First-principles data

## dehydroxylated pyrophyllite (Al₂Si₄O₁₁), freestanding sheet, number of layers: 2
HSE06+D3 results
valence band maximum below the vacuum level: 8.13 eV

## antifluorite Li2S (Fm-3m), (110) surface, 16.1 Å film
r²SCAN results
valence band maximum below the vacuum level: 5.69 eV

## H2 S2 Sr1 (P3̄m1, No. 164), freestanding sheet, number of layers: 4
r2SCAN+D3(BJ) results
valence band maximum below the vacuum level: 5.42 eV

## (010) Cd2 Hg1 S3 surface (Cmc2₁, No. 36), 7.2-Å-thick slab
PBEsol results
valence band maximum below the vacuum level: 5.80 eV

## (001) O4 Sn1 Zr1 surface (C2/c, No. 15), 7.6-Å-thick slab
PBEsol results
valence band maximum below the vacuum level: 6.50 eV

## zirconium diselenide (ZrSe₂) (R3̄m, No. 166), freestanding sheet, number of layers: 2
LDA results
valence band maximum below the vacuum level: 5.80 eV
observed: ZrSe2 (P-3m1): ionisation energy = 6.12 eV (single crystal, (001) face, photoemission)

## RhTeBr (P21/m), sheet, 1 layer
EV93 results
valence band maximum below the vacuum level: 5.46 eV

## (112̄0) K1 Sc1 Se2 surface (R3̄m, No. 166), 9.9-Å-thick slab
PBEsol results
valence band maximum below the vacuum level: 4.38 eV